Calculated properties

formula	space group	case	method	remark	result	experimental value
low cristobalite (silicon(IV) oxide)	-	(001) facet, 5.3 Å film	r²SCAN	-	ionization potential (IP) 7.9 eV	SiO2 (amorphous): ionisation energy = 9.4 eV
ordered Hf0.5Zr0.5O2	P21	-	SevenNet-0+D3(BJ) (machine-learned potential)	-	cell volume per atom 12 A^3/atom	-
hexagonal LaCl3	P63/m	-	r²SCAN	-	formation energy from the elements -2.8 eV atom⁻¹	formation enthalpy = -2.774 eV/atom (298 K, evaluated from experimental literature data)
Sc2InAl3N6	P31m	(10-10) facet, 14.8 Å film	PBEsol	-	average nearest-neighbour interatomic distance 1.926 angstrom; geometric slab thickness excluding atomic radii 13.50 angstrom; separation of the closest pair of atoms 1.819 angstrom	-
L10 PdAu	-	(110) facet, 8.0 Å film	PBEsol	doubtful	DOS within ~0.2 eV of EF 0.964 states/eV per atom	-
HfZr5N6	Pmmm	substitutional phosphorus impurity at the nitrogen site (P_N) (site 4 of 4), 1 in 12	AM05	-	DOS within ~0.4 eV of EF 0.319 states/eV per atom	-
FeSe (iron monoselenide)	P63/mmc	(11-20) facet, 3.7 Å film	PBEsol	-	electron work function 4.7 eV	FeSe (P4/nmm): work function = 5.05 eV (on the (001) face, by laser photoemission, on a cleaved crystal)
HfZrWN3	C2	-	PBE	-	cell volume per atom 11 A^3/atom	-
Sb2Te3 (diantimony tritelluride)	R-3m	isolated sheet, 2 layers	HSE06	-	ionization potential (IP) 4.8 eV	-
ZrSnSi2O8	Immm	-	SevenNet-l3i5 (machine-learned potential)	-	bulk elastic modulus 228 GPa	-
SrMgSnZrO6	I-4	-	MACE-MPA-0 (machine-learned potential)	-	cell volume per atom 13 A^3/atom	-
InCu3O2	R-3m	(0001) facet, 6.5 Å film	PBE+D3(BJ)	doubtful: it includes the strain energy of another functional's geometry	surface formation energy 0.3 J m-2	-
A15 trimolybdenum silicide	Pm-3n	substitutional tungsten impurity at the molybdenum site (W_Mo), 4.17% W	PBE	-	DOS within ~0.4 eV of EF 0.477 states/eV per atom	-
TiO2 (titanium(IV) oxide)	Pnma	(010) facet, 7.4 Å film	LDA	-	average nearest-neighbour interatomic distance 1.798 angstrom; geometric slab thickness excluding atomic radii 5.984 angstrom; separation of the closest pair of atoms 1.792 angstrom	-
WMoO6	P4cc	N substituting for O (next to 1 W), 1 in 24	r²SCAN	-	cell parameter a 5.211 angstrom; c-axis length 8.031 angstrom; mean distance between the dopant and the closest atom 1.810 angstrom; relative variation of the volume per atom 0.497 %	-
ordered ZrGe0.5Si0.5O4	I-4	neutral oxygen vacancy (V_O) (next to 1 Si), 24-atom cell, from the pure elements	PBEsol	doubtful: it includes the strain energy of another functional's geometry	formation energy E_f 5.9 eV	-
ordered Mg0.5Cd0.5O	P4/mmm	-	PBEsol	-	cell volume per atom 12 A^3/atom	-
SrFe2As2 (strontium iron arsenide)	I4/mmm	(101) facet, 3.8 Å film	r²SCAN	doubtful	computed lowest direct bandgap 0.312 eV	-
Al2NP	R-3m	neutral N vacancy, 28-atom cell, from the pure elements	PET-OMAD-S (machine-learned potential)	-	formation energy E_f 3.3 eV	-
CdHgZn2S4	P3m1	(11-20) surface, 6.0 Å film	HSE06@PBE	-	ionization potential (IP) 6.8 eV	-
β-titanous chloride	-	-	rev-vdW-DF2	-	cell parameter a 6.186 angstrom; c-axis length 5.637 angstrom	a = 6.27, c = 5.82 Å (β, X-ray diffraction)
ordered TiBr1.5Cl2.5	P1	-	PBE+D3(BJ)	-	density ρ 3.195 g/cc; average nearest-neighbour interatomic distance 2.307 angstrom; cell parameter a 6.018 angstrom; b-axis lattice constant 6.270 angstrom; c-axis length 7.416 angstrom; average distance from Cl to the nearest atom 2.297 angstrom	-
K2ZnS2O6	R-3m	-	SevenNet-0 (machine-learned potential)	-	Hill-averaged shear modulus GH 23.14 GPa; VRH Young's modulus 60.16 GPa; elastic stiffness constant C11 114.8 GPa; elastic stiffness constant C12 52.14 GPa; elastic stiffness constant C13 22.76 GPa; elastic stiffness constant C33 60.93 GPa	-
ordered AlTe0.5Se0.5	-	isolated sheet	PBE+D3(BJ)	-	computed VBM–CBM gap 1.5 eV	-
MoTe2 (molybdenum(IV) telluride)	-	neutral molybdenum vacancy (V_Mo) in a sheet, 36-atom cell, Te-rich	LDA	doubtful: it includes the strain energy of another functional's geometry	formation energy E_f 2.1 eV	-
TiPdSi2	Pmn21	neutral Pd-on-Ti antisite, 32-atom cell, from the pure elements	PBE	doubtful: it includes the strain energy of another functional's geometry	formation energy E_f 1.3 eV	-
MgGe2Br6	P-3m1	substitutional gallium impurity at the germanium site (Ga_Ge), 1 in 8	rVV10	doubtful: the moment doesn't fit the electron count, so bands are partly filled on this k-mesh	computed largest spacing between adjacent energy levels near the Fermi level 1.178 eV; computed E_gap (HOMO-LUMO) 0.000 eV	-
zinc-blende boron monophosphide	-	(110) facet, 6.4 Å film	PBE	-	ionization potential (IP) 5.8 eV	-
TaSeSI2	-	isolated sheet	PBE0@PBE	-	EA 2.9 eV	-
HfNbS4	P2/m	substitutional vanadium impurity at the niobium site, 1 in 4	PBE+D3(BJ)	doubtful	DOS within ~0.4 eV of EF 0.381 states/eV per atom; total spin moment per cell 1.798 μ_B; max. atomic spin moment ms 1.409 μ_B	-
YSc2In2N5	Immm	(010) facet, 4.7 Å film	PBEsol	-	average nearest-neighbour interatomic distance 2.221 angstrom; geometric slab thickness excluding atomic radii 2.771 angstrom; separation of the closest pair of atoms 2.150 angstrom	-
cubic perovskite SrNbO3	Pm-3m	-	PBE	-	cell parameter a 4.062 angstrom; density ρ 5.663 g/cc; average nearest-neighbour interatomic distance 2.199 angstrom; average distance from Nb to its 6 nearest neighbors 2.031 angstrom	a = 4.02 Å (cubic perovskite)